Computed values

Pb2TeO5 (space group #15) / MACE-MPA-0 (machine-learned potential) / atomic volume 16 Å3/atom; vs expt.: volume = 14.66 Å³/atom (diffraction)
ordered SnS1.5Se0.5 (space group #156), at 4 GPa / MACE-MPA-0+D3(BJ) (machine-learned potential) / atomic volume 21 Å3/atom
ordered In0.25Ga0.25Al0.5Sb (space group #1), Cm order with 46% unlike pairs / PET-OMat-S (machine-learned potential) / atomic volume 32 Å3/atom
TaVP2 (space group #5), -0.5% biaxial strain in the (001) plane / PET-OMAD-S (machine-learned potential) / atomic volume 14 Å3/atom
Fe3IrNi2B6 (space group #38) / GGA-PBE / atomic volume 8 Å3/atom
ordered Sn0.375Si0.125Ge0.5 (space group #146), -1% biaxial strain in the (0001) plane / GGA-PBE / atomic volume 25 Å3/atom
CuInW2O8 (space group C2/c) / GGA-PBEsol / atomic volume 12 Å3/atom; vs expt.: volume = 11.68 Å³/atom (diffraction)
Na2TaNbO6 (space group R3) / MACE-MPA-0 (machine-learned potential) / atomic volume 12 Å3/atom
Ni6AuHg (space group #187), +1.5% biaxial strain in the (11-20) plane / PET-OMat-S (machine-learned potential) / atomic volume 13 Å3/atom
orthorhombic tridymite (silica) (space group #20), +1% biaxial strain in the (100) plane / RPBE / atomic volume 15 Å3/atom; vs expt.: unstrained SiO2 (C2221): volume = 15.08 Å³/atom (diffraction)
TiNbN2 (space group #187) / optB88-vdW / atomic volume 11 Å3/atom
Tl2SbCl (space group #187) / LDA / atomic volume 27 Å3/atom